DFT results

Compound & Symmetry & System & Functional & Remark & Conduction-band effective mass [m_e] & experiment \\
\hline
Sb2 Se3 & Pnma, #62 & - & PBE+D3(BJ) & doubtful: the k-points may have missed a band edge, or a crossing of bands & 0.51 & electron mass 2.2 m_e \\
ScInGa2B4N8 & C2 & - & GGA-PBE & - & 0.52 & - \\
Al3 As3 Ga1 In1 P2 & Cm, #8 & - & PBE+D3(BJ) & - & 0.09 & - \\
Ge1 Hf2 N4 & P2$_1$/m, #11 & - & GGA-PBEsol & - & 0.44 & - \\
BiSbI6 & R3 & - & PBE+D3(BJ) & - & 0.49 & - \\
Al3 As2 In3 P2 Sb2 & Cm, #8 & - & GGA-PBEsol & - & 0.09 & - \\
cubic BaSnO3 & Pm-3m & - & GGA-PBEsol & - & 0.16 & BaSnO3 (cubic perovskite, Pm-3m): electron mass 0.36 m_e (film, 7.6e+20 carriers per cm³, degenerate n-type, raised by nonparabolicity) \\
Nb3 O10 Ta1 & Pm, #6 & - & GGA-PBE & - & 1.17 & - \\
Al3 Ga2 In1 P6 & Cm, #8 & - & GGA-PBEsol & - & 0.25 & - \\
YBiI6 & R3 & - & GLLB-SC & - & 1.88 & - \\
Hf1 S5 Se1 Sn2 & Cm, #8 & - & PBE+D3(BJ) & - & 0.85 & - \\
3R-MoSe2 & R3m & - & TPSS & - & 0.54 & MoSe2 (1H monolayer, P63/mmc): electron mass 0.8 m_e (monolayer, temperature dependence of Shubnikov-de Haas oscillation amplitude) \\
Cd4 S3 Se1 & P-43m, #215 & - & GGA-PBEsol & - & 0.09 & - \\
Hf1 O12 Pb4 Ti2 Zr1 & I4mm, #107 & - & mBJ & doubtful & 1.24 & - \\
Bi1 Li2 Lu1 S4 & C2/m, #12 & - & PW91 & - & 0.38 & - \\
Mo4 S1 Se7 & Cm, #8 & 2D slab, 2 layers thick & r2SCAN+D3(BJ) & - & 0.54 & - \\
Ga2AlBAs4 & Pm & - & GGA-PBE & - & 0.20 & - \\
Pb6 S5 Se1 & P2/m, #10 & - & GGA-PBE & doubtful & 0.16 & - \\
As3 Cs4 P1 Si2 & Cm, #8 & - & PBE+D3(BJ) & - & 0.56 & - \\
La4ZrSi2O12 & R-3 & - & r²SCAN & doubtful & 2.65 & - \\
Bi1 Ge1 Sb1 Te4 & R3m, #160 & - & LDA & doubtful: the gap is so narrow that the bands may be inverted & 0.08 & - \\
Cl12 Cs4 Ge1 Sn1 & R-3m, #166 & - & LDA & - & 0.60 & - \\
In1 Sb1 Se1 Te2 & R3m, #160 & - & r2SCAN+D3(BJ) & doubtful: the gap is so narrow that the bands may be inverted & 0.17 & - \\
Cd3 Se4 Zn1 & Pmm2, #25 & - & GGA-PBE & - & 0.06 & - \\